Computed values

| Crystal | Symmetry | System | Functional | E$_f$ [eV per atom] | experiment |
|---|---|---|---|---|---|
| Bi$_3$SbTe$_6$ | P2$_1$/m | - | HSE06+D3 | -0.17 | - |
| Nb$_3$SiTe$_6$ | Pnma | - | r2SCAN+D4 | -0.57 | - |
| Pt$_3$Ge$_4$IrSe$_4$ | P1 | - | r2SCAN+rVV10 | -0.54 | - |
| Tl$_5$Pb | Cmmm | - | r2SCAN meta-GGA | 0.00 | - |
| LiMg$_6$Ga | Amm2 | - | r2SCAN meta-GGA | -0.05 | - |
| ScPt$_3$ | Amm2 | no spin | r2SCAN meta-GGA | -1.02 | ScPt3 (Pm-3m): formation enthalpy -380 kJ/mol |
| Ba$_7$HgAl$_{16}$O$_{32}$ | P1 | - | r2SCAN0 | -3.26 | - |
| Cu$_{15}$Mg$_8$GeO$_{32}$ | P1 | - | r2SCAN+U | -1.31 | - |
| Sb$_2$Se$_2$S | R$\bar{3}$m | - | rev-vdW-DF2 | -0.28 | - |
| Sn3GeO5 | P21 | - | r2SCAN meta-GGA | -1.47 | - |
| Ho$_6$Cu$_2$In | Immm | - | r2SCAN meta-GGA | -0.29 | - |
| Tb2FeC4 | Ibam | - | r2SCAN+rVV10 | -0.38 | - |
| CuCd$_2$AlS$_4$ | Pmn2$_1$ | - | HSE06+D3 | -0.84 | - |
| Th2ZnGa3 | Fmmm | - | DFT (PBEsol) | -0.58 | - |
| ScZr$_2$Sb | Cmcm | - | r2SCAN meta-GGA | -0.63 | - |
| V$_3$Ni$_{12}$Al | P$\bar{6}$m2 | - | r2SCAN meta-GGA | -0.27 | - |
| Pt$_2$Sc$_2$O$_7$ | Fd$\bar{3}$m | - | r2SCAN meta-GGA | -2.15 | - |
| Cu$_{72}$Si$_{23}$Sb | P$\bar{6}$m2 | no spin | r2SCAN meta-GGA | -0.04 | - |
| AgCrP2Se6 | C2/c | - | r2SCAN+rVV10 | -0.35 | - |
| Mo$_2$As$_3$ | C2/m | - | r2SCAN meta-GGA | -0.30 | - |
| sodium hexachloromolybdate(III) | P$\bar{3}$1c | - | r2SCAN+rVV10 | -1.79 | - |
| zirconium trisulfide | P2$_1$/m | - | r2SCAN+rVV10 | -1.44 | formation enthalpy -619.8 kJ/mol (powder, assessed value from Chemical Thermodynamics of Zirconium) |
| Cu$_{16}$Hg$_7$BeGe$_8$S$_{32}$ | Cm | - | r2SCANh | -0.43 | - |
| tetragonal CuRh$_2$O$_4$ | - | - | r2SCAN meta-GGA | -0.85 | - |
| Cd$_3$BeO$_4$ | Pmn2$_1$ | - | HSE06 hybrid DFT | -1.42 | - |
| Zr$_2$MoPd | Fm$\bar{3}$m | - | r2SCAN meta-GGA | -0.35 | - |
| Ni3CuGa | Pnma | - | r2SCAN meta-GGA | -0.19 | - |
| La$_4$Co$_2$Sn$_5$ | Amm2 | - | r2SCAN meta-GGA | -0.55 | - |
| Gd4SiTe3 | I4/mmm | - | r2SCAN meta-GGA | -1.42 | - |
| Zr$_2$Fe$_3$Ir | R$\bar{3}$m | - | r2SCAN meta-GGA | -0.43 | - |
| AgInSnSe$_4$ | I$\bar{4}$ | - | r2SCAN+rVV10 | -0.47 | - |
| gamma′-Ni3Al | Pm-3m | - | r2SCAN meta-GGA | -0.42 | formation enthalpy -0.397 eV/atom (298 K, Knudsen effusion mass spectrometry) |